Calculations on Ge4 La2 Pt3 Sn1 (space group P-4m2) with r2SCAN yield a colour CIELAB (L*) of 77, a colour CIELAB (a*) of 1, a colour CIELAB (b*) of 2 and a colour CIELAB (C*) of 3.

Calculations on strontium manganite (space group Pm-3m) with HSE06 yield a theoretical least direct gap of 1.91 eV. In the lab, SrMnO3 (4H hexagonal perovskite, P63/mmc) shows a band gap of 2.5 eV (film, UV-Vis transmission).

With r2SCAN, we obtain for ordered CaMg0.5Zn4.5 (space group R-3m) an elastic constant (C11) of 99.9 GPa, an elastic constant (C12) of 50.1 GPa, an elastic constant (C13) of 35.4 GPa, an elastic constant (C33) of 134 GPa, an elastic constant (C44) of 15.9 GPa and an elastic constant (C14) of 0.4 GPa.

Calculations on C20H28CoN4O12 (space group P-1) with r²SCAN+rVV10 yield an electrons per atom (filled shells, N 2p) of 3.8, a band centre from the valence band top (filled shells, N 2p) of -5.87 eV, an electrons per atom (filled shells, H 1s) of 0.5, a band centre from the valence band top (filled shells, H 1s) of -7.49 eV, an electrons per atom (filled shells, Co 3d) of 7.2 and a band centre from the valence band top (filled shells, Co 3d) of -1.73 eV.